wurtzite indium antimonide, ε_[1-100] = +1.5%, uniaxial by r2SCAN -> lattice constant c 7.599 Å, density 5.529 g/cm³, mean distance to the nearest neighbour 2.843 Å, shortest distance from In to its first shell of neighbours 2.843 Å, longest distance from In to its first shell of neighbours 2.853 Å, mean transverse strain -0.341 %; vs expt.: InSb (P63mc): a = 4.571, c = 7.522 Å (nanostructure, X-ray diffraction); unstrained InSb (F-43m): density 5.76 g/cm³ (single crystal)